Calculated properties

Ti2Sn3S10 [#164], on the lattice of Hf2Sn3S10
functional: HISS
calculated minimum direct energy gap: 1.863 eV

Li2SrCaSb2 [P-3m1]
functional: PBEsol
remark: doubtful
εs: 24.8

bismuth trisulfide [#167], +0.8% uniaxial strain along [0001]
functional: rSCAN
average volume per atom: 27.7 A^3/atom
lab value: unstrained Bi2S3 (Pnma): volume 25.11 Å³/atom (diffraction)

PbZrF6 [Fm-3m]
functional: PBEsol
incompressibility: 53 GPa